First-principles data

As measured, SmVO3 (Pm-3m) has a = 3.89 Å (diffraction). As measured, SmVO3 (perovskite, Pnma) has a density of 7.03 g/cm³ (from unit-cell volume). According to DFT (PBEsol), SmVO3 (Pm-3m) has a density of 7.548 g/cm³, a mean distance to the nearest neighbour of 2.057 Å, a lattice constant a of 3.799 Å and a mean distance from the Sm site to its 12 nearest neighbours of 2.687 Å.
According to DFT (PBE), BaSrMgReO6 (F-43m, No. 216) has a density of 6.692 g/cm³, a mean distance to the nearest neighbour of 2.143 Å, a lattice constant a of 8.080 Å and a mean distance from the Re site to its 6 nearest neighbours of 1.945 Å.
According to PBE+D3(BJ), ZrPt3SSe7 (P3m1) has a density of 8.367 g/cm³, a mean distance to the nearest neighbour of 2.541 Å, a lattice constant a of 3.737 Å, a lattice constant c of 20.70 Å and a mean distance from the Zr site to its 6 nearest neighbours of 2.639 Å.
When FePt2Cu (P4/mmm) is measured, the density is 14.9 g/cm³ (tulameenite) and a = 3.891, c = 3.577 Å (tulameenite). According to DFT (PBEsol), tulameenite (FePt2Cu) has a density of 15.74 g/cm³, a mean distance to the nearest neighbour of 2.633 Å, a lattice constant a of 3.895 Å, a lattice constant c of 3.544 Å and a mean distance from the Cu site to its 12 nearest neighbours of 2.673 Å.